Computed values

r2SCAN gives MgTe6O13 in R-3, #148 a bulk modulus of 47 GPa.

r2SCAN predicts that LiNO3 in R-3c, #167 has a formation energy of -1.0 eV per atom. Experimentally, it has a formation enthalpy of -482.9 kJ/mol (298.15 K, National Bureau of Standards evaluation of thermochemical measurements).

r2SCAN predicts that Bi6MoO12 in R-3, #148 has a shear modulus of 28 GPa and a Young's modulus of 73 GPa.

r2SCAN gives Lu2Fe3O7 in P63/mmc, #194 a formation energy of -2.5 eV per atom.